Mg2CaSb2 [P-3m1] by DFT-PBEsol → ΔE_f -0.72 eV per atom
Al2PAs [P-4m2], under biaxial strain of +2% in the (001) plane, other dimensions fixed by WC → theoretical band gap E_g 1.20 eV
CuIr [P-6m2] by DFT (LDA) → K_0 286 GPa
Ga2PSb [P3m1], on the lattice of In2PSb by revPBE → electronic DOS in a window of about ±0.2 eV centered on the Fermi energy 0.082 states/eV per atom
2H-SnS2 [P-3m1], under biaxial strain of -3% in the (0001) plane, other dimensions fixed by r2SCAN+D3(BJ) → hole eff. mass (directional harmonic avg.) 0.528 m₀, E_strained − E_unstrained 24.30 meV/atom, direction-averaged in-plane stress σ_ip (positive for tension) -6.021 GPa
GaP by hybrid DFT (HSE06) → theoretical minimum direct energy gap 2.897 eV; vs measured: smallest direct gap 2.9 eV (0 K)
3C-SiC, uniaxially strained by -2.4% along [110] by DFT-PBE → volume 10.3 Å3/atom; vs measured: unstrained SiC (F-43m): volume 10.35 Å³/atom (diffraction)
NbTa2N3 [P-6] by DFT (r2SCAN) → polycrystalline shear modulus in the Voigt-Reuss-Hill approximation 191.3 GPa, VRH Young's modulus 476.8 GPa, second-order elastic constant C11 546.0 GPa, second-order elastic constant C12 215.8 GPa, second-order elastic constant C13 155.4 GPa, second-order elastic constant C33 677.2 GPa
antifluorite Na2Te by DFT-PBE → theoretical minimum direct energy gap 2.114 eV
zinc-blende SiGe, (001)-plane biaxial strain: -0.5% by DFT-PBEsol → K_0 83 GPa
Nb by DFT-PBEsol → a-axis length 3.270 angstrom, density 8.827 g/cc, mean NN distance 2.832 angstrom, Nb–neighbour distance averaged over the 8 closest atoms 2.832 angstrom; vs measured: a = 3.3 Å (293 K, X-ray diffraction), density 8.57 g/cm³ (cubic, 298 K)
AlBP2 [P3m1], (11-20)-plane biaxial strain: -1% by DFT-PBEsol → theoretical minimum direct energy gap 1.151 eV
BiTlS2 [R-3m] by DFT-PBEsol (remark: without LO-TO splitting) → highest phonon wavenumber at q = 0 (without LO–TO splitting) 237 cm⁻¹
AlBAs2 [P-4m2], (001)-plane biaxial strain: +2% by PBE+D3(BJ) (remark: doubtful) → effective mass of electrons 0.21 m₀
B2AsSb [R3m], uniaxially strained by +1.5% along [0001] by DFT (r2SCAN) → volume 16.1 Å3/atom
Mo2Ti [P-3m1] by DFT-PBEsol → (ρλ)_avg over directions 6.648 10⁻¹⁶ Ω m², basal-plane ρλ 6.628 10⁻¹⁶ Ω m², (ρλ)_c 6.687 10⁻¹⁶ Ω m², Hill-averaged Poisson ratio 0.349, aggregate compressional wave velocity V_P 6.006 km/s, speed of sound (shear waves, polycrystal) 2.894 km/s
ferroelectric NaNO2, (010)-plane biaxial strain: -0.5% by HSE06@PBE → theoretical band gap E_g 4.34 eV; vs measured: unstrained NaNO2 (Imm2): optical gap 3.22 eV (77 K, optical absorption onset)
antifluorite Li2S [Fm-3m] by DFT-PBEsol → effective mass of electrons 0.39 m₀
D022-Ga3Ti by DFT (LDA) → volume 14.8 Å3/atom; vs measured: volume 15.67 Å³/atom (diffraction)
NbHf2C2N [P3m1] by DFT-PBEsol → electrical resistivity at 300 K 40.8 micro-ohm cm
NbTaMo2 [Fm-3m], on the lattice of NbWMo2 by LAK → electronic DOS in a window of about ±0.2 eV centered on the Fermi energy 0.613 states/eV per atom, mean Fermi velocity ⟨v_F⟩ 7.494 10⁵ m/s
GaCaSiH [P3m1], under biaxial strain of +3% in the (0001) plane, other dimensions fixed by MACE-MPA-0 (machine-learned potential) → E_strained − E_unstrained 15.10 meV/atom, direction-averaged in-plane stress σ_ip (positive for tension) 4.396 GPa
CsAu [Pm-3m], +1% biaxial strain in the (001) plane by hybrid DFT (HSE06) → theoretical band gap E_g 1.02 eV; vs measured: unstrained CsAu (Pm-3m): optical gap 2.5 eV (strong excitonic absorption threshold, weaker absorption at lower energies, optical absorption)
GaYN2 [P3m1] by DFT-PBEsol (remark: doubtful) → static ε_r 14.3